DFT results

MACE-MPA-0 (machine-learned potential) gives Mg4PbSiO8 (space group #216) a wavenumber of the lowest-lying optical phonon at the Brillouin zone centre (negative if imaginary) of 130.1 cm^-1.
r²SCAN gives YPb2Mn3O8 (space group #123) a largest local magnetic moment (spin contribution) of 3.940 μ_B.
PBE+U predicts that Rb6FeNiO5 (space group Cm) has a largest local magnetic moment (spin contribution) of 3.650 μ_B.
r²SCAN+D3(BJ) gives MoNbAl4 (space group #3) (pressurized to 10 GPa) a mean atomic volume of 14.8 A^3/atom.
LDA gives CuPdNiGa (space group #216) (pressurized to 10 GPa) a mean atomic volume of 11.6 A^3/atom.
GGA-PBE predicts that AlB5P6 (space group #189) (remark: doubtful) has a DOS near EF (about ±0.4 eV) of 0.062 states/eV per atom.
RPBE predicts that In3AlN4 (space group #8) has a mean atomic volume of 15.1 A^3/atom.
HSE06@PBE predicts that Zn3In2S6 (space group #156) ((0001) in-plane biaxial strain of +2.4%) has a calculated lowest direct bandgap of 1.287 eV. In experiments on unstrained Zn3In2S6 (P3m1), the band gap is 2.8 eV (optical absorption).
LDA gives mercury telluride (space group #216) (-1.6% [110] uniaxial strain) a mean atomic volume of 33.8 A^3/atom. Experimentally, unstrained HgTe (F-43m) has a volume of 34.01 Å³/atom (diffraction).
MACE-MPA-0 (machine-learned potential) gives Ba2MnVSb4 (space group I-4m2) (remark: not the ground state) a wavenumber of the lowest-lying optical phonon at the Brillouin zone centre (negative if imaginary) of -66.98 cm^-1.
GGA-PBEsol gives a sheet of TaWS2Se2 a DOS near EF (about ±0.2 eV) of 0.480 states/eV per atom.
GGA-PBE predicts that a sheet of WMoTe4 has a DOS near EF (about ±0.2 eV) of 0.194 states/eV per atom.